First-principles data

Formula	Symmetry	Case	measured	Theory	Calculated energy band gap [eV]
L10 FeNi	-	at 5 GPa	-	r2SCAN	0.00
In4CuPd	I422, No. 97	-	-	PBEsol	0.00
B1 CsCl	-	+0.5% axial strain in the [111] direction	unstrained CsCl (Pm-3m): band gap 8.3 eV	HSE06@PBE	6.28
SnNa2CAsO7	P2_1/m, No. 11	-	-	PBEsol	0.00
Mo4S5Se3	P3m1	+2% biaxial strain in the (0001) plane	-	HSE06@PBE	0.69
Nb2O5	Pbam, No. 55	-	Nb2O5 (phase not stated): band gap 3.49 eV	PBE	2.48
Co8WNbTi2	Pmm2, No. 25	+2% (010) biaxial strain	-	PBE	0.00
cubic AlLaO3	-	-1.5% axial strain in the [111] direction	unstrained AlLaO3 (R-3c): band gap 5.6 eV (single crystal, optical measurement)	LDA (VWN)	3.43
zinc-blende AlP	-	-	band gap 2.45 eV (300 K)	PBE0	3.05
Zn2PI	P3m1	-	-	LDA	0.62
H2TeO4	P212121	-	-	PBE0@PBE	4.23
Zn4Sb2S	P4/mmm, No. 123	-	-	PW91	0.00